With r2SCAN, we obtain for ScIr2Al (#225) an elastic shear modulus of 120 GPa and an E of 303 GPa. With r2SCAN, we obtain for Y23HfTaMo3O48 (P1) an atomic volume of 13.4 Å^3/atom. Calculations on CaGd2O3 (I4/mmm) with r2SCAN yield an atomic volume of 14.3 Å^3/atom. With r2SCAN, we obtain for KC3ON4H (C2/c) a formation enthalpy of -0.47 eV/atom. With HSE06, we obtain for Ba3Bi2Al2O3 (#155) a calculated electronic band gap of 1.99 eV. Calculations on a (0 0 1) slab of CuAl3PN5 (#4) with r2SCAN+rVV10 yield a specific surface energy of 2.35 J/m^2. With HSE06, we obtain for Rb2Mg7Mo12O32 (#164) a calculated electronic band gap of 2.71 eV. With band alignment in G0W0 (on r2SCAN's bands), we obtain for a (11-22) slab of ZnGaIO6 (#149) an ionization energy (G0W0) of 9.78 eV and an EA (G0W0, most stable surface) of 7.88 eV. With HSE06+D3, we obtain for TlAt (Cmcm) a calculated electronic band gap of 1.92 eV. Calculations on the (001) surface of KC8 (Fddd) with r2SCAN+rVV10 yield a specific surface energy of 0.28 J/m^2. With r2SCAN+U, we obtain for K6FeW2O12 (#12) a formation enthalpy of -2.00 eV/atom. With r2SCAN, we obtain for the (210) surface of spinel MgIn2O4 (Fd-3m) a specific surface energy of 1.47 J/m^2. Calculations on Ti2Co2Sb2H (#111) (no spin) with r2SCAN+rVV10 yield a ρ_calc of 7.49 g/cm3 and a cohesive energy Ec of 4.41 eV/atom. With r2SCAN, we obtain for Y2Ti(AsF6)4F6 (#2) an elastic shear modulus of 11 GPa and an E of 27 GPa. Measurements on Li6Si2O7 (P-421m) find a volume of 9.68 Å³/atom (diffraction). With r2SCAN, we obtain for lithium pyrosilicate (#148) an atomic volume of 12.3 Å^3/atom. With a search for surface states (r2SCAN), we obtain for BaGa4O7 (#149) a calculated combined extension of occupied and unoccupied surface states into the gap of 0.37 eV, a calculated extension of filled surface states into the gap from the valence band edge of 0.28 eV and a calculated extent of unoccupied surface states into the band gap of 0.09 eV. With HSE06, of the electrons alone, at long wavelengths, we obtain for yttrium hafnate (#40) a linear birefringence of 0.037 and a RI of 1.993. With r2SCAN, we obtain for ScTiN (#166) (remark: the magnetic order is undecided) a net spin moment of 0.06 μB per atom. With r2SCAN, we obtain for Y2TeO6 (#19) a net spin moment of 0.00 μB per atom. With PBEsol, we obtain for MgGeV2O8 (#12) (compare: mixture) a V0 (PBEsol) of 11.70 Å^3/atom and a PBEsol formation energy of -2.297 eV/atom. Calculations on TbZr2Ru3 (P4/mmm) with r2SCAN (remark: 4f levels left out) yield a calculated electronic band gap of 0.00 eV. Calculations on a (0 0 1) slab of Mg3Zr4N7 (#139) (slab: large) with r2SCAN yield a r²SCAN adsorption energy of H of 0.71 eV. With r2SCAN, we obtain for Ir3ZnGa2 (#164) a formation enthalpy of -0.44 eV/atom. With r2SCAN+rVV10, we obtain for ordered Ga0.75Al0.25Sb (#215) a ρ_calc of 5.24 g/cm3, an energy relative to competing phases of 2 meV atom⁻¹ and a cohesive energy Ec of 3.21 eV/atom. With HSE06, as a correction to r2SCAN+U+rVV10, we obtain for the (0001) surface of Mn(TeO4)(TeO3) (P-3) an ionisation potential at the HSE06 level of 5.77 eV and an E_vac − E_CBM (HSE06, most stable face) of 3.03 eV. With r2SCAN+rVV10, we obtain for Y6Zr3N8F2 (R-3m) an elastic shear modulus of 102 GPa and an E of 248 GPa. With r2SCAN, we obtain for a (0 1 0) slab of ZrSi2-type hafnium digermanide a work function φ of 4.29 eV. Experimentally, Au (Fm-3m) has a Young's modulus of 78 GPa (293 K). Experimentally, Au (fcc, Fm-3m) has a shear modulus of 28 GPa (293 K). Calculations on hcp gold (#194) with r2SCAN+rVV10 yield an elastic shear modulus of 27 GPa and an E of 78 GPa. Calculations on a (1 1 0) slab of ordered Mg0.75Cd0.25Te (#121) (against: water) with band alignment (HSE06, as a correction to r2SCAN+rVV10) yield a height of the HSE06 conduction band edge above the water reduction level at pH 7 of 0.80 eV, a depth of the valence band edge below the water oxidation level at pH 7 with the HSE06 hybrid functional of 0.97 eV and a limiting overpotential available for splitting neutral water on the most stable crystal face at the HSE06 level of 0.80 eV. Calculations on Li7BiTe2 (#139) with r2SCANh yield a formation enthalpy of -0.99 eV/atom. Calculations on Cu2SiSe3 (#36) with HSE06 yield a calculated electronic band gap of 1.72 eV. Calculations on lead selenite (#11) with r2SCAN+rVV10 yield a self-trapping energy for holes of 0.21 eV and an energy of the self-trapped hole level above the valence band maximum of 1.10 eV.